DFT results

Compound; Symmetry; Case; Functional; Result; measured
Bi2Nb9O7; #107; -; r2SCAN; E_f -1.66 eV per atom; -
TiPt6Sn; #139; -; r2SCAN; atomic volume 15.7 Å³ per atom; -
MgBeSe2; #122; temperature: 300, grain: 20, mass of: Be, mass: 24.3; Boltzmann equation in r2SCAN, with Be's mass set to 24.3; "off-diagonal share of the phonon thermal conductivity at 300 K from r2SCAN Boltzmann transport with one atomic species assigned a different mass 0.87 %; Γ_4ph/Γ_total of heat-carrying phonons at 300 K (r2SCAN, BTE, mass of one element changed) 7.5 %; Λ50 at 300 K (phonon BTE, r2SCAN, mass of one element changed) 90.8 nm; κph,a (300 K, r2SCAN BTE, modified mass for one atomic species) 17.75 W/m·K; r2SCAN lattice thermal conductivity κ_lat in the b direction at 300 K from the Boltzmann transport equation with one element's mass altered 17.75 W/m·K; phonon thermal conductivity in the c direction at 300 K from the BTE with r2SCAN force constants and one element assigned a different mass 15.93 W/m·K"; -
RbScO2; #194; -; r2SCAN; atomic volume 14.6 Å³ per atom; volume = 14.63 Å³/atom (diffraction)
Fe6GeTe4Se4; #21; -; r2SCAN; "ρ_calc 5.31 g/cc; cohesive energy Ec 3.65 eV per atom"; -
ordered Ge0.5Si0.5As; #156; -; r2SCAN+rVV10; incompressibility 36 GPa; -
Tl3VO4; #173; -; r2SCAN; incompressibility 8 GPa; -
Y3Sb5O12; #217; -; r2SCAN; "shear modulus μ 47 GPa; Young's modulus 116 GPa"; -